Calculations on MgLaScO4 (I4mm, #107) with PBE yield a density of 5.130 g/cm^3, a mean nearest-neighbor separation of 1.986 Å, a lattice parameter a of 3.854 Å, a c of 11.86 Å and a mean distance between the scandium site and the 5 closest atoms of 2.334 Å. With PBE, we obtain for GaAlSe3 (R-3) a density of 5.098 g/cm^3, a mean nearest-neighbor separation of 2.545 Å, a lattice parameter a of 6.525 Å, a c of 17.68 Å and a mean distance between the selenium site and the 4 closest atoms of 2.618 Å. With PET-OMat-S (machine-learned potential), we obtain for Na4PtPdC4 (P-3m1, #164) an elastic constant C44 of 8.83 GPa. With HSEsol, we obtain for a 2D form of GeS2 (germanium disulfide) an electron affinity χ of 3.75 eV. With SCAN, we obtain for NiAl (nickel monoaluminide) (C2/m, #12) ((010) biaxial strain, ε_∥ = +2%, ε_⊥ = 0) an electronic DOS in a window of about ±0.2 eV centered on the Fermi energy of 0.512 states/eV per atom. With LDA, we obtain for a 2D form of ordered H2Mg0.5Cd0.5O2 (isotropic in-plane strain of +2%) an electron affinity χ of 1.94 eV. With PBE, we obtain for AlNbO4 (P-4m2) (remark: doubtful) a CBM effective mass of 0.72 m_e. With r2SCAN, we obtain for ordered CdSe0.2Te0.8 (I4/mmm, #139) (at 2 GPa) an electronic DOS in a window of about ±0.2 eV centered on the Fermi energy of 0.349 states/eV per atom. Calculations on BaGdCuTe3 (Cmcm, #63) with PBE+U yield a magnetic moment per atom of 1.17 Bohr magnetons per atom. With optB88-vdW, we obtain for MoCoSi (F-43m, #216) (remark: without LO-TO splitting) a highest optical phonon frequency at Γ of 315 cm-1. Calculations on Al2NP (R3m, #160) ((0001) biaxial strain, ε = +2.4%) with PET-OMat-S+D3(BJ) (machine-learned potential) yield a lowest optical phonon frequency at Γ (imaginary shown as negative) of 143.9 cm-1. Calculations on Ta3V7Ge6 (P-62m) with optB86b-vdW yield an electronic DOS in a window of about ±0.4 eV centered on the Fermi energy of 0.722 states/eV per atom. In the lab, Mg (P63/mmc) shows a volume of 23.24 Å³/atom (diffraction). Calculations on Mg (magnesium) (Im-3m, #229) with revPBE yield a cell volume per atom of 23.3 Å3/atom. With r2SCAN, we obtain for AgAs2 (Pnnm, #58) an electronic DOS in a window of about ±0.2 eV centered on the Fermi energy of 0.245 states/eV per atom. Calculations on GaN (gallium nitride) ((0001) biaxial strain, ε = +2%) with RPBE+D3 yield an energy relative to the unstrained structure of 10.87 meV atom⁻¹ and an average of the two in-plane principal stresses (tension taken as positive) of 7.316 GPa. Calculations on CoZnAsBr (R3m) (-2.4% biaxial strain in the (0001) plane) with PBEsol yield a strain perpendicular to the (0001) plane of 1.319 %. Calculations on SrRuO3 (SRO) (Cmcm, #63) with rSCAN (remark: doubtful: it includes the strain energy of another functional's geometry) yield a ΔH_f of -1.99 eV atom⁻¹. Calculations on V2CrFe (P4/mmm, #123) with TPSS yield an electronic DOS in a window of about ±0.2 eV centered on the Fermi energy of 0.531 states/eV per atom and a mean Fermi velocity ⟨v_F⟩ of 2.640 10⁵ m/s. With PBE, we obtain for HgZn7SeTe7 (Pm) (-2% uniaxial strain along [001]) a CBM effective mass of 0.08 m_e. Calculations on Co2CuAl (P4/mmm, #123) with PET-OMat-S (machine-learned potential) yield a bulk modulus of 166 GPa. Calculations on ordered PbHf0.5Zr0.5O3 (I4/m, #87) with PBEsol yield a ΔH_f of -2.61 eV atom⁻¹. With PBE, we obtain for LiRuSn4 (I4/mcm, #140) an electronic DOS in a window of about ±0.4 eV centered on the Fermi energy of 0.355 states/eV per atom. With PBE+U, we obtain for YNiF6 (P42/mcm, #132) a ΔH_f of -3.12 eV atom⁻¹. Calculations on ZrNi6Si6 (P6/mmm, #191) (under uniaxial strain of +1.5% in the [0001] direction, other dimensions fixed) with r2SCAN yield an electronic DOS in a window of about ±0.4 eV centered on the Fermi energy of 0.556 states/eV per atom, an energy relative to the unstrained structure of 3.825 meV atom⁻¹ and a σ_uniaxial (tensile > 0) of 6.689 GPa. Calculations on HfTaFe4 (P-3m1, #164) with PBE yield a magnetic moment per atom of 0.92 Bohr magnetons per atom. With PBEsol, we obtain for RbMnTe2 (I-4m2, #119) an electronic DOS in a window of about ±0.2 eV centered on the Fermi energy of 0.405 states/eV per atom, a mean Fermi velocity ⟨v_F⟩ of 3.936 10⁵ m/s, a near-E_F spin polarization of 99.95 % and a highest spin magnetic moment among all atomic sites of 3.753 μB. With PBE, we obtain for ScLuAl2O6 (I-42m) a ΔH_f of -3.14 eV atom⁻¹. With PBEsol, we obtain for a 2D form of ordered MoSe0.5Te1.5 a ΔH_f of -0.36 eV atom⁻¹. Calculations on BaPbPI (Pmm2, #25) with r2SCAN (remark: doubtful: the gap is so narrow that the bands may be inverted) yield a CBM effective mass of 0.55 m_e. With r2SCAN, we obtain for C40 VSi2 (P6422) (-3% biaxial strain in the (10-10) plane) an electronic DOS in a window of about ±0.2 eV centered on the Fermi energy of 0.495 states/eV per atom, an energy relative to the unstrained structure of 37.45 meV atom⁻¹ and an average of the two in-plane principal stresses (tension taken as positive) of -16.96 GPa. Calculations on LaGeAlTiO6 (F-43m) with MACE-MPA-0 (machine-learned potential) yield a lowest optical phonon frequency at Γ (imaginary shown as negative) of -205.6 cm-1. Calculations on WSiO4 (F-43m, #216) with PET-OMat-S (machine-learned potential) (remark: without LO-TO splitting) yield a highest optical phonon frequency at Γ of 1061 cm-1.